| Formula | Space group | Functional | Remark | Result | experimental value |
|---|---|---|---|---|---|
| monoclinic LiTlMnCl₄ | P2₁/m, #11 | HSE06 | - | magnitude of the largest Mn magnetic moment within atomic spheres 4.45 μB | - |
| orthorhombic La₆PdAg₅ | Cmmm, #65 | r2SCAN | - | mean Bader charge on lanthanum atoms 1.33 e; mean Bader charge on palladium atoms -1.65 e; mean Bader charge on silver atoms -1.26 e | - |
| tetragonal Nb₅Mo₄Rh | P4/mmm, #123 | r2SCAN | - | cell volume per atom 16.6 Å³ per atom | - |
| orthorhombic SrLaAuSi₃ | Fmmm, #69 | r2SCAN | - | ħω_p (intraband, unscreened) 2.89 eV; minimum Drude plasma frequency over polarization directions 2.60 eV; lowest plasmon energy ħω_pl 13.29 eV; fraction of incident sunlight absorbed by an opaque specimen 55 %; daylight transmission at 10 nm thickness 27 %; spectral width of the hyperbolic regime 0.00 eV | - |
| monoclinic MnGe₅Cl₁₂ | C2/m, #12 | r2SCAN+U+rVV10 | - | electron effective mass along [010] 0.40 mₑ; electron effective mass along a 0.40 mₑ | - |
| orthorhombic Pt₂AuZn₄ | Cmmm, #65 | r2SCAN | - | R(450 nm) 50 %; R(550 nm) 61 %; R(633 nm) 63 %; R(650 nm) 63 % | - |
| tetragonal Mg₂Ni₅CuB₂ | P4/mbm, #127 | r2SCAN | - | bulk modulus K 167 GPa | - |
| perovskite TmCrO₃ | - | HSE06 | 4f levels left out | computed band gap 4.45 eV | band gap 3.29 eV (powder, UV-Vis diffuse reflectance) |